Within PET-OMat-S (machine-learned potential), KZn2Al2 intermetallic [I4/mmm] (remark: doubtful: it relaxed to a cell whose proportions differ from the given one's by over 8%) is found to have a shear modulus (Hill average) of 8.85 GPa, a Young's modulus (Hill average) of 24.48 GPa, an elastic constant C11 of 65.39 GPa, an elastic constant C12 of 4.59 GPa, an elastic constant C13 of 28.96 GPa and an elastic constant C33 of 61.22 GPa. Within PET-MAD-S 1.6 (machine-learned potential), SrAu4CTe [R3m] (remark: without LO-TO splitting) is found to have a highest zone-center phonon frequency of 478 cm-1. the manganese zinc sulfide Mn2ZnS3 [C2/m] (C2/m ordered phase) was studied in PBEsol (remark: not the ground state), where its density equals 4.785 g/cm³, its mean distance to the nearest neighbour equals 2.495 Å, its lattice constant a equals 6.118 Å, its lattice constant b equals 10.59 Å, its lattice constant c equals 6.165 Å and its β of the conventional cell equals 109.4 °. Within PET-OMAD-S (machine-learned potential), TaW3CN3 [Cm] is found to have a shear modulus (Hill average) of 57.23 GPa and a Young's modulus (Hill average) of 160.7 GPa. anti-NiAs-type NbN was studied in PBEsol, where its volume equals 10.4 Å³/atom. When NbN (P63/mmc) is measured, the volume is 10.55 Å³/atom (diffraction). Lu2Zn17 [R-3m] (+2.4% biaxial strain in the (0001) plane) was studied in r²SCAN, where its volume equals 15.7 Å³/atom. As measured, unstrained Lu2Zn17 (R-3m) has a volume of 15.85 Å³/atom (diffraction). Within PBEsol, ordered InP0.5Sb0.5 [P3m1] is found to have a volume of 29.8 Å³/atom. NbWGeSi3 [Amm2] was studied in r²SCAN, where its volume equals 14.4 Å³/atom. KPb2PCl2 [P-6m2] (P = 8 GPa) was studied in PBE (remark: without LO-TO splitting), where its highest zone-center phonon frequency equals 275 cm-1. Within HSE06, YTi4Cu3O12 [Im-3] (+1.6% uniaxial strain along [111]) is found to have a calculated band gap of 0.00 eV. K6Si2O7 [P21/c] was studied in PBE, where its mean electron effective mass equals 0.47 m_e. Within PET-OMat-S (machine-learned potential), V2Co3Cu3 [C2/m] (-4.5% uniaxial strain along [001]) is found to have an energy relative to the unstrained cell of 8.396 meV/atom and a uniaxial stress, positive in tension of -4.765 GPa.